Calculated properties

Hf2SSe3 (Pm) / DFT (LDA) / conduction-band effective mass 0.44 m0
trigonal MoNbSSe3 (No. 156) / r2SCAN+D3(BJ) / unit-cell parameter a 3.345 Å / cell parameter along the c axis 25.50 Å
cubic Co7Zr4Ge6 (No. 229), point defect Hf_Zr, Hf doping level: 25% / LAK / density of states N(E) averaged over approximately EF ± 0.4 eV 0.431 states/eV per atom
cubic Al2PdLi (No. 225), point defect Ag_Li, on 1 of 8 sublattice sites / DFT-PBEsol (remark: doubtful) / ΔE_sub 0.88 eV
NbS2, neutral point defect V_S in a sheet, 36-atom host supercell / GFN1-xTB (tight binding) / density of states N(E) averaged over approximately EF ± 0.4 eV 0.781 states/eV per atom
orthorhombic SnPbCl4 (No. 31) / DFT-PBEsol (remark: doubtful) / directionally averaged hole effective mass (harmonic mean) 2.804 m0
rhombohedral TaTiC(11-20) slab (No. 160), t_film = 4.6 Å / DFT-PBEsol / density of states N(E) averaged over approximately EF ± 0.2 eV 1.004 states/eV per atom
monoclinic ordered In0.25Ga0.75As(010) slab (No. 8), t_film = 10.2 Å / SevenNet-l3i5+D3(BJ) (machine-learned potential) / surface energy 0.69 J/m²
matlockite-type BaFCl (P4/nmm) / DFT-PBE / VRH shear modulus G 18.02 GPa / VRH Young's modulus 47.14 GPa / C11 67.86 GPa / C12 22.57 GPa / C13 32.30 GPa / C33 57.80 GPa [lab value: C11 71.9 GPa (sound velocities), C12 28.2 GPa (sound velocities), C13 31.9 GPa (sound velocities), C33 65.6 GPa (sound velocities)]
orthorhombic TiSi(010) slab (No. 65), t_film = 10.5 Å / vdW-DF-cx / electron work function 3.80 eV
trigonal Zn3Cd3S4Se2 (No. 156), neutral point defect V_Se (next to 1 Cd and 3 Zn), 36-atom host supercell / DFT-PBEsol / mean radial displacement of the defect's first coordination shell (positive outward) -0.138 Å / largest displacement magnitude among host-lattice atoms 0.823 Å
molybdite (MoO3), two-dimensional crystal, 2 layers thick / DFT-PBE / valence band maximum below the vacuum level 8.44 eV [lab value: MoO3 (Pnma): ionisation energy 9.5 eV]